Calculated properties

formula, symmetry, functional, unit-cell parameter a [Å], lattice parameter b [Å], lattice parameter c [Å], experiment
O21Se6Sr4V2, "Fdd2, No. 43", SCAN, 12.110, 25.185, 12.805, "a = 12.158, b = 25.161 Å (single crystal, 296 K, single-crystal X-ray diffraction, on the paper's own axes)"